Q: What does PET-MAD-S 1.6 (machine-learned potential) give for stannite-type CdCu2SiTe4 (-3% [100] uniaxial strain, lateral dimensions fixed)?
A: The energy relative to the unstrained cell is 5.754 meV/atom and the uniaxial stress, positive in tension is -2.193 GPa.

Task: estimate the hybrid DFT (HSE06) result for orthorhombic AlGaNAs (P222_1, No. 17) (biaxially strained by -1% in the (010) plane) (remark: doubtful: the average over energy may be far from the value at the Fermi level itself, and can even change the other way).
Answer: density of states within about 0.2 eV of the Fermi level 0.081 states/eV per atom

Q: What does hybrid DFT (HSE06) give for Cs3RbAs4H4 (P1) (at 1 GPa)?
A: The theoretical band gap is 1.2 eV.

Task: estimate the HSE06+D3 result for trigonal TiAs2O6F2 (P-3, No. 147) (cell parameters taken from TiP2O6F2).
Answer: theoretical band gap 5.2 eV

Q: What does MS2 give for rhombohedral intermetallic BaZn (R-3m, No. 166)?
A: The energy of formation is -0.1 eV/atom.

Q: What does hybrid DFT (HSE06) give for Heusler Co2MnSi (Fm-3m, No. 225) (biaxially strained by -0.5% in the (001) plane)?
A: The density of states within about 0.2 eV of the Fermi level is 0.221 states/eV per atom, the spin polarisation near the Fermi level is 57.39 %, the largest spin moment on one atom is 3.464 μB, the energy relative to the unstrained cell is 0.648 meV/atom and the mean in-plane stress, positive in tension is -1.752 GPa.
Measurements on unstrained Co2MnSi (Heusler, Fm-3m) find an ordered moment of 3.57 μB (for Mn).

Q: What does DFT (PBEsol) give for tetragonal Mg2SiS4 (I-42m, No. 121)?
A: The volume is 23 Å³/atom.

Task: estimate the SevenNet-l3i5 (machine-learned potential) result for tetragonal tantalum cobalt germanide TaCoGe (P4/nmm, No. 129) (-0.75% uniaxial strain parallel to [001]) (remark: without LO-TO splitting).
Answer: top optical phonon 289 cm-1

Q: What does DD-r²SCANH give for monoclinic ScMgTlI2Br4 (C2, No. 5)?
A: The theoretical smallest direct gap is 5.014 eV.

Q: What does DFT (r2SCAN) give for NbS (P-6m2)?
A: The lattice constant a is 3.300 Å, the lattice constant c is 3.310 Å, the density is 6.650 g/cm³, the mean distance to the nearest neighbour is 2.523 Å and the mean distance from Nb to its 6 nearest neighbours is 2.523 Å.
Measurements on it find a = 3.35, c = 3.2 Å (diffraction).

Q: What does DFT (r2SCAN) give for tetragonal lanthanum nickel oxide La2NiO2 (I4/mmm, No. 139) (cell parameters taken from La2NiN2) (remark: without LO-TO splitting)?
A: The top optical phonon is 541 cm-1.

Task: estimate the G0W0+BSE result for Al2MgO4 spinel (Fd-3m, No. 227).
Answer: refractive index at 589 nm with excitons 1.745
When it is measured, the refractive index is 1.718 (spinel, at 589 nm, red gem spinel).

Q: What does DFT (PBEsol) give for LuNbO4 (P2/c) (remark: without LO-TO splitting)?
A: The top optical phonon is 794 cm-1.

Task: estimate the DFT (r2SCAN) result for rhombohedral SrBaI2Cl2 (R3m, No. 160) (remark: doubtful: the cell and its end members may not have kept one structure).
Answer: energy of mixing from BaSrCl4 and BaSrI4 in the R-3m structure 81.14 meV/atom

Task: estimate the HSE06+D3(BJ) result for monoclinic CoAsO4 (C2/m, No. 12).
Answer: energy of formation -1.2 eV/atom

Q: What does hybrid DFT (HSE06) give for W4AlGa (Cmmm)?
A: The highest zone-centre vibration of the computed cell is 354.8 cm⁻¹ and the energy of mixing from W2Al and W2Ga in the I4/mmm structure is 1.784 meV/atom.